gamma-tritin tetranitride; DFT (PBEsol); volume per atom 13.2 Å³/atom
TiHg (space group P4/nmm); HISS; volume per atom 18.7 Å³/atom; vs expt.: TiHg (P4/mmm): volume = 18.29 Å³/atom (diffraction)
RuRh2Ga3 (space group P4/mmm); r2SCAN meta-GGA; volume per atom 13.5 Å³/atom
InAu2Sb (space group P1); PET-OMAD-S (machine-learned potential); volume per atom 21.3 Å³/atom
LaNi2Al3 (space group P6/mmm); r2SCAN meta-GGA; volume per atom 16.8 Å³/atom; vs expt.: LaNi2Al3 (Cmcm): volume = 17.06 Å³/atom (diffraction)
BeCdGeS2O2 (space group C2); DFT (PBEsol); volume per atom 15.7 Å³/atom
Tl3TeBr (space group C2/m), +3% biaxial strain parallel to (100); r2SCAN meta-GGA; volume per atom 37.5 Å³/atom
BiAsSe (space group C2/m), at 1 gigapascals; HSE06+D3(BJ); volume per atom 25.4 Å³/atom
KNaYScS4 (space group P2/m); r2SCAN meta-GGA; volume per atom 23.3 Å³/atom
TiNbZn6 (space group P4/mmm); HSE06 hybrid DFT; volume per atom 15.1 Å³/atom
Cs2RbBr3 (space group P-3m1); HSE06 hybrid DFT; volume per atom 47.2 Å³/atom
strontium monoxide (space group P42/mnm); r2SCAN meta-GGA; volume per atom 22.6 Å³/atom; vs expt.: SrO (Fm-3m): volume = 17.18 Å³/atom (diffraction)
barium hypomanganate (space group R-3m); r²SCAN+rVV10; volume per atom 15.3 Å³/atom; vs expt.: volume = 15.53 Å³/atom (295 K, diffraction)
discandium trisulfide (space group C2/m); r2SCAN meta-GGA; volume per atom 21.3 Å³/atom
YCuOTe (space group P4/nmm); DFT (PBEsol); volume per atom 18.0 Å³/atom
Y3LuZn2In2 (space group P-4m2); r2SCAN meta-GGA; volume per atom 24.2 Å³/atom
Mn2CoSn (space group F-43m); r2SCAN meta-GGA; volume per atom 14.9 Å³/atom
Ta2CoRu5 (space group I4/mmm), at 1.5 gigapascals; r²SCAN+SOC; volume per atom 14.0 Å³/atom
ZrMo2Te6 (space group P-31m); rVV10; volume per atom 27.9 Å³/atom
GeSi3 (space group P-4m2), +0.8% uniaxial strain along [100]; PET-MAD-S 1.6 (machine-learned potential); volume per atom 20.8 Å³/atom
AlB2-type scandium diboride; OFR2; volume per atom 10.0 Å³/atom; vs expt.: volume = 10.08 Å³/atom (diffraction)
Co2Al2SiGe (space group Imma); DFT (PBEsol); volume per atom 13.5 Å³/atom
Sc3Cu2Zn (space group P4/mmm), +0.5% [110] uniaxial strain; DFT (PBEsol); volume per atom 17.0 Å³/atom
aluminum orthoniobate (space group Cmmm); MACE-MPA-0 (machine-learned potential); volume per atom 10.7 Å³/atom
In4PN3 (space group P-43m); r2SCAN meta-GGA; volume per atom 17.9 Å³/atom
ZnCd2HgSe4 (space group Cm); sX-LDA; volume per atom 26.7 Å³/atom
Ti3HfC2N2 (space group Cmmm); MACE-MPA-0 (machine-learned potential); volume per atom 10.4 Å³/atom
Mo6Ge2P (space group P-62m); PET-OMat-S (machine-learned potential); volume per atom 15.0 Å³/atom
body-centered cubic sulfur(VI) fluoride, at 2 gigapascals; rVV10 (remark: doubtful: two programs disagree under rVV10); volume per atom 12.5 Å³/atom; vs expt.: SF6 (C2/m) at ambient pressure: volume = 12.64 Å³/atom (diffraction)
PbSn3Se2S2 (space group Cmmm); DFT (PBEsol); volume per atom 25.5 Å³/atom
Cs2VF4 (space group I4/mmm); HSE06 hybrid DFT; volume per atom 19.5 Å³/atom
rock-salt PbSe (space group Fm-3m); GFN1-xTB (tight binding); volume per atom 26.0 Å³/atom; vs expt.: volume = 28.45 Å³/atom (120 K, diffraction)